Computed values

In experiments on unstrained NiBr2 (R-3m), the band gap is 3.5 eV (single crystal, 100 K, photoconductivity).
Task: estimate the r2SCAN+rVV10 result for NiBr2 (R-3m) (+1.6% biaxial strain in the (0001) plane).
Answer: theoretical electronic band gap 1.67 eV

Q: What does DFT (PBE) give for Ho2Mn2In (C2/c)?
A: The mean atomic volume is 21.1 Å³ per atom.

Experimentally, unstrained ZnS (zinc blende, F-43m) has a band gap of 3.68 eV (direct, bulk).
Q: What does HSE06@PBE give for zinc-blende ZnS (+1.5% uniaxial strain along [111], other dimensions held)?
A: The theoretical electronic band gap is 3.29 eV.

Task: estimate the DFT (PBE) result for BVC2 (R3m).
Answer: lattice parameter a 2.928 Å, cell length c 14.52 Å, mass density 3.966 g/cc and average nearest-neighbor distance 1.741 Å

Task: estimate the vdW-DF-cx result for Zr3CN2 (C2/m).
Answer: DOS within ~0.4 eV of EF 0.292 states/eV per atom and configurational energy relative to the ordered C2/m structure containing 44% unlike pairs 8.592 meV atom⁻¹

Task: estimate the DFT (PBE) result for PrCo4P12 (Im-3).
Answer: mean atomic volume 14.1 Å³ per atom

In experiments on BaSi2 (orthorhombic, Pnma), the highest zone-centre phonon is 486 cm⁻¹ (film, Raman microscopy).
Task: estimate the DFT (PBEsol) result for BaSi2 (P6/mmm) (remark: without LO-TO splitting).
Answer: highest phonon wavenumber at q = 0 (without LO–TO splitting) 433 cm^-1

Measurements on SiC (P63mc) find a formation enthalpy of -65.2 kJ/mol (6H, 298 K).
Task: estimate the PET-MAD-S 1.6 (machine-learned potential) result for moissanite-6H (SiC).
Answer: formation energy from the elements -0.34 eV per atom

Task: estimate the HSEsol result for Hf8O13 (R-3).
Answer: theoretical smallest direct gap 1.408 eV

Task: estimate the DFT (PBEsol) result for AlBNAs (Pmm2) (remark: without LO-TO splitting).
Answer: highest phonon wavenumber at q = 0 (without LO–TO splitting) 872 cm^-1

Task: estimate the PBEsol+D3(BJ) result for NaICl2 (R-3m).
Answer: theoretical electronic band gap 1.89 eV

Task: estimate the HSE06 hybrid DFT result for BaPbTi2O6 (Pmm2).
Answer: theoretical electronic band gap 3.57 eV

Task: estimate the PET-OMat-S (machine-learned potential) result for LiLaGeP2 (Pmmm).
Answer: minimum optical phonon frequency ω_min at the Γ point (imaginary modes negative) 91.28 cm^-1

Task: estimate the DFT (PBEsol) result for PtIrGe (F-43m).
Answer: mean atomic volume 15.9 Å³ per atom

Q: What does vdW-DF-cx give for W4S5Se3 (Pm) (remark: doubtful: it includes the strain energy of another functional's geometry)?
A: The formation energy from the elements is -0.83 eV per atom.

Task: estimate the optB88-vdW result for SnSeTe (P3m1).
Answer: formation energy from the elements -0.15 eV per atom